{"formula": "In₆NP₃Sb₂", "sg": "No. 156", "case": "-2.4% uniaxial strain along [1-100]", "xc": "DFT-r2SCAN", "cell volume per atom [Å3/atom]": 27}
{"formula": "NiZnSn₈", "sg": "No. 21", "xc": "PET-MAD-S 1.6 (machine-learned potential)", "cell volume per atom [Å3/atom]": 24}
{"formula": "Li₃Sb", "sg": "No. 225", "case": "-2.4% biaxial strain in the (111) plane", "xc": "DFT-PBE", "cell volume per atom [Å3/atom]": 17, "lab value": "unstrained Li3Sb (Fm-3m): volume 17.64 Å³/atom (diffraction)"}
{"formula": "TaCrN2", "sg": "P3m1", "xc": "DFT-PBEsol", "cell volume per atom [Å3/atom]": 11}
{"formula": "NaSnN", "sg": "No. 186", "case": "-3% uniaxial strain along [0001]", "xc": "DFT-PBEsol", "cell volume per atom [Å3/atom]": 17, "lab value": "unstrained NaSnN (P63mc): volume 17.44 Å³/atom (220 K, diffraction)"}
{"formula": "Ge₂ZrHfO₆", "sg": "No. 38", "xc": "MACE-MPA-0 (machine-learned potential)", "cell volume per atom [Å3/atom]": 15}
{"formula": "TiCoSi", "sg": "No. 62", "xc": "PET-OMAD-S (machine-learned potential)", "cell volume per atom [Å3/atom]": 13}
{"formula": "pyrite-type MgTe2", "sg": "Pa-3", "case": "-1.5% biaxial strain in the (111) plane", "xc": "PET-OMat-S+D3(BJ) (machine-learned potential)", "cell volume per atom [Å3/atom]": 28, "lab value": "unstrained MgTe2 (Pa-3): volume 28.89 Å³/atom (diffraction)"}
{"formula": "NiCu₃", "sg": "No. 67", "xc": "EAM (force field)", "remark": "doubtful: it relaxed to a cell whose proportions differ from the given one's by over 8%", "cell volume per atom [Å3/atom]": 12}
{"formula": "Pd₃HgCd₃Sn", "sg": "No. 6", "case": "-2% biaxial strain in the (100) plane", "xc": "DFT-PBE", "cell volume per atom [Å3/atom]": 19}
{"formula": "Ag₅Al₃Sb₄", "sg": "No. 25", "xc": "DFT-PBEsol", "cell volume per atom [Å3/atom]": 21}
{"formula": "Ga₂AlSb₃", "sg": "No. 156", "xc": "DFT-PBEsol", "cell volume per atom [Å3/atom]": 29}
{"formula": "Mg5S4Te", "sg": "I4/m", "xc": "DFT (LDA)", "cell volume per atom [Å3/atom]": 19}
{"formula": "GaB₂Al₃Sb₆", "sg": "No. 157", "xc": "PET-OMat-S (machine-learned potential)", "cell volume per atom [Å3/atom]": 26}
{"formula": "cubic LaAlO₃", "case": "-2% uniaxial strain along [110]", "xc": "PET-OMAD-S (machine-learned potential)", "cell volume per atom [Å3/atom]": 11, "lab value": "unstrained LaAlO3 (Pm-3m): volume 11.11 Å³/atom (diffraction)"}
{"formula": "YSc₂AlN₄", "sg": "No. 6", "xc": "PET-OMAD-S (machine-learned potential)", "cell volume per atom [Å3/atom]": 13}